DFT results

ordered Ba0.5Ca0.5Si2 (#164)
functional: GGA-PBEsol
basal-plane ρλ: 21.37 10⁻¹⁶ Ω m²
product of resistivity and electron mean free path along the c direction: 38.20 10⁻¹⁶ Ω m²
Poisson's ratio (Voigt–Reuss–Hill average): 0.238
longitudinal acoustic velocity (polycrystalline average): 5.586 km s⁻¹
transverse elastic wave velocity in the polycrystal: 3.274 km s⁻¹
Debye temperature ΘD from the average sound velocity: 383.3 K

intermetallic TiCoIrAl (#47)
functional: r²SCAN
magnetic moment: 0.25 μB/atom

BaMg2Cu2 (I4/mmm), +1.5% uniaxial strain along [001]
functional: LDA
volume per atom: 21.9 A^3/atom

barium metaniobate (#12)
functional: r²SCAN
volume per atom: 15.7 A^3/atom
measured: BaNb2O6 (P21/c): volume = 13.86 Å³/atom (diffraction)

ordered In0.5Al0.5P (#122), +3% equibiaxial strain in (001)
functional: GGA-PBEsol
lowest ω_opt(Γ) (< 0 if imaginary): 81.84 1/cm

Al5C3N (#186), -1% equibiaxial strain in (0001)
functional: GGA-PBEsol
remark: without LO-TO splitting
maximum zone-center phonon frequency (no LO-TO splitting): 865 1/cm
measured: unstrained Al5C3N (P63mc): highest zone-centre phonon = 855 cm⁻¹ (powder, Raman backscattering)

intermetallic Pd4CuIn3 (#123)
functional: vdW-DF2
E_form: -0.27 eV atom⁻¹

strontium calcium lead telluride Sr2CaPbTe4 (#10)
functional: HISS+SOC
calculated direct gap Eg,dir: 2.378 eV

copper gallium germanide Cu6GaGe (#187), at the lattice parameters of Cu6SnGe
functional: r²SCAN+SOC
density of electronic states g(E) within roughly 0.2 eV on either side of the Fermi level: 0.319 states/eV per atom

CuAgMnSiTe4 (I-4)
functional: PBEsol+SOC
magnetic moment: 0.62 μB/atom

K2AuBrCl3 (#38)
functional: HSEsol
remark: doubtful: a missing or small moment may come from starting with too little spin, or none
density of electronic states g(E) within roughly 0.4 eV on either side of the Fermi level: 0.298 states/eV per atom

Co3NiMn4 (Im-3m)
functional: MEAM (force field)
max. Γ phonon freq. (computed cell): 282.0 1/cm
ΔH_mix relative to NiMn (Pm-3m) and CoMn (Pm-3m): 17.72 meV/atom

Cu3VS3Se (R3m), +0.75% uniaxial strain along [11-20]
functional: AM05+U
strain energy: 0.168 meV/atom
uniaxial stress σ (positive in tension): 0.390 GPa

barium iridium palladium oxide Ba2IrPdO6 (#225), at the lattice parameters of Ba2IrNiO6
functional: PBEsol+U
density of electronic states g(E) within roughly 0.2 eV on either side of the Fermi level: 0.535 states/eV per atom
spin polarization ratio near the Fermi energy: -35.03 %
max. atomic spin moment ms: 1.402 Bohr magnetons

TiS2Br2 (#12)
functional: rVV10
E_form: -1.19 eV atom⁻¹

SnPb4Se4Te (#160)
functional: HSE
calculated E_gap: 0.58 eV
measured: SnPb4Se4Te (alloy, Fm-3m): band gap = 0.14 eV (300 K, handbook value)

scandium oxysulfide (#15)
functional: r²SCAN
volume per atom: 13.9 A^3/atom
measured: Sc2O2S (P63/mmc): volume = 13.43 Å³/atom (diffraction)

intermetallic Hf4RuCo (#97)
functional: SOGGA
lowest ω_opt(Γ) (< 0 if imaginary): 70.93 1/cm

Ba2HgAsSb (#11)
functional: HSE03
remark: doubtful
electron effective mass: 0.46 m0

K2AuLiS2 (C2/m)
functional: r²SCAN
volume per atom: 28.8 A^3/atom

potassium aluminum tin oxide KAlSnO4 (#82)
functional: r²SCAN+D3(BJ)-ATM
E_form: -2.26 eV atom⁻¹

ordered Cd0.5Hg0.5Se0.25S0.75 (#5)
functional: LDA
remark: without LO-TO splitting
maximum zone-center phonon frequency (no LO-TO splitting): 288 1/cm

ordered Al1.5Ga0.5SSe2 (#8)
functional: r²SCAN
remark: doubtful
electron effective mass: 0.44 m0

Cu2HgGeSe2Te2 (#42), -1.6% equibiaxial strain in (010)
functional: r²SCAN
volume per atom: 25.4 A^3/atom

Zr4AsN2S (P-6m2)
functional: mBEEF
calculated E_gap: 0.00 eV

intermetallic RuCo2Ga3 (#123)
functional: HSE
volume per atom: 12.2 A^3/atom

gold cadmium tin telluride Au2CdSnTe4 (#121)
functional: LDA
calculated E_gap: 0.00 eV

intermetallic SrSn2 (#164)
functional: HSE
remark: without LO-TO splitting
maximum zone-center phonon frequency (no LO-TO splitting): 165 1/cm

silver bismuth telluride Ag3BiTe4 (#12)
functional: r²SCAN+SOC
remark: doubtful: it includes the strain energy of another functional's geometry
E_form: -0.07 eV atom⁻¹

tetragonal diplatinum silicide
functional: LDA
density of electronic states g(E) within roughly 0.2 eV on either side of the Fermi level: 0.253 states/eV per atom
Fermi-surface average of vF: 10.45 10⁵ m/s

Ga2SeI4 (I4/mmm)
functional: PET-OMAD-S (machine-learned potential)
lowest ω_opt(Γ) (< 0 if imaginary): 18.56 1/cm

Bi2Sb4O8Te (#2)
functional: r²SCAN+D4
electron effective mass: 0.64 m0